## Al₂PN (R3m, no. 160)
DFT-PBEsol results
elastic constant C44: 48.41 GPa
Poisson's ratio (Hill average): 0.296
Vickers hardness (empirical estimate): 8.016 GPa
longitudinal speed of sound in a polycrystal: 8.168 km/s
transverse speed of sound in a polycrystal: 4.396 km/s
elastic Debye temperature: 593.1 K

## Ca₃NGe (Pm3̄m, no. 221)
DFT-PBE results
volume: 22 Å³/atom
observed: volume 21.53 Å³/atom (diffraction)

## LaYCu2O4 (P2/m)
DFT-PBEsol results
remark: doubtful: it relaxed to a cell whose proportions differ from the given one's by over 8%
bulk modulus: 119 GPa

## xenotime-type lutetium orthophosphate
DFT-r2SCAN results
hole mass (harmonic mean over directions): 3.025 m_e

## RuLaC (P4/nmm, no. 129)
DFT-PBEsol results
resistivity at 300 K: 71 μΩ cm

## ordered Mg₃Sb₀.₅As₁.₅ (Cm, no. 8)
DFT-PBEsol results
density: 3.680 g/cm³
mean distance to the nearest neighbour: 2.677 Å
lattice constant a: 15.51 Å
lattice constant b: 4.349 Å
lattice constant c: 7.495 Å
β of the conventional cell: 118.5 °

## ordered W₀.₂₅Mo₀.₇₅ (P4/mmm, no. 123)
DFT-PBEsol results
volume: 15 Å³/atom

## rock-salt niobium monocarbide (Fm3̄m, no. 225), at 7.5 GPa
DFT-PBEsol results
density of states within about 0.2 eV of the Fermi level: 0.352 states/eV per atom
mean Fermi velocity: 8.356 10⁵ m/s
shear modulus (Hill average): 225.8 GPa
Young's modulus (Hill average): 558.4 GPa
elastic constant C11: 789.7 GPa
elastic constant C12: 134.8 GPa
observed: NbC (Fm-3m) at ambient pressure: shear modulus 167 GPa (average shear modulus), Young's modulus 429 GPa (polycrystal, 300 K, nanoindentation); NbC (rock salt, Fm-3m) at ambient pressure: C11 620 GPa (single crystal), C12 200 GPa (single crystal)

## fluorite cadmium(II) fluoride (Fm3̄m, no. 225), in the HgF₂ lattice
r2SCAN+rVV10 results
shear modulus (Hill average): 25.88 GPa
Young's modulus (Hill average): 69.66 GPa
elastic constant C11: 146.7 GPa
elastic constant C12: 39.48 GPa
elastic constant C44: 15.14 GPa
observed: unstrained CdF2 (Fm-3m): C12 66.74 GPa; unstrained CdF2 (cubic, Fm-3m): C11 184 GPa; unstrained CdF2 (fluorite, Fm-3m): shear modulus 33.01 GPa (295 K, Hill average of single-crystal constants, ultrasonic pulse), C44 21.7 GPa (single crystal, 300 K, ultrasonic)

## zinc-blende cadmium telluride, under biaxial strain of +3% in the (001) plane
DFT-PBEsol results
lowest optical phonon at the zone centre (negative if imaginary): 133.6 cm⁻¹
mean lattice thermal conductivity at 300 K: 6.061 W/(m K)
lattice thermal conductivity across the c axis at 300 K: 6.247 W/(m K)
mean lattice thermal conductivity at 300 K with a single isotope of each element: 6.185 W/(m K)
observed: unstrained CdTe (F-43m): thermal conductivity 6.3 W/(m K); unstrained CdTe (zincblende, F-43m): thermal conductivity 0.0628 W/(cm K) (approximate)

## AlBAs₂ (P4̄m2, no. 115)
HSE06@PBE results
theoretical smallest direct gap: 1.385 eV

## SnCd₂SSe₂ (I4mm, no. 107), in the Pb₂SnSSe₂ lattice
LAK results
density of states within about 0.2 eV of the Fermi level: 0.139 states/eV per atom

## dicobalt phosphide (Fm3̄m, no. 225)
DFT-PBEsol results
density of states within about 0.2 eV of the Fermi level: 0.508 states/eV per atom
mean Fermi velocity: 5.024 10⁵ m/s
shear modulus (Hill average): 123.4 GPa
Young's modulus (Hill average): 318.1 GPa
elastic constant C11: 475.6 GPa
elastic constant C12: 138.4 GPa

## rock-salt lithium bromide
DFT-PBEsol results
shear modulus (Hill average): 19.12 GPa
Young's modulus (Hill average): 47.03 GPa
elastic constant C11: 52.96 GPa
elastic constant C12: 17.01 GPa
elastic constant C44: 19.93 GPa
Poisson's ratio (Hill average): 0.230
observed: shear modulus 14.7 GPa (rock salt, 300 K, Hill average of single-crystal elastic constants, ultrasonic pulse), Young's modulus 37.67 GPa (NaCl structure, polycrystal, 298 K, Voigt-Reuss-Hill average of single-crystal constants, from single-crystal elastic constants), C11 39.4 GPa (single crystal, 298 K), C12 18.8 GPa (single crystal, 298 K), C44 19.1 GPa (single crystal, 298 K), Poisson's ratio 0.253 (rock salt, 295 K, Hill average of single-crystal elastic constants, ultrasonic pulse)

## half-Heusler TaCoSn (F-43m)
DFT-PBEsol results
hole mass (harmonic mean over directions): 1.218 m_e
shear modulus (Hill average): 92.74 GPa
Young's modulus (Hill average): 237.8 GPa
elastic constant C11: 332.8 GPa
elastic constant C12: 106.5 GPa

## Ag2Sn (R-3m)
DFT-r2SCAN results
theoretical band gap: 0.0 eV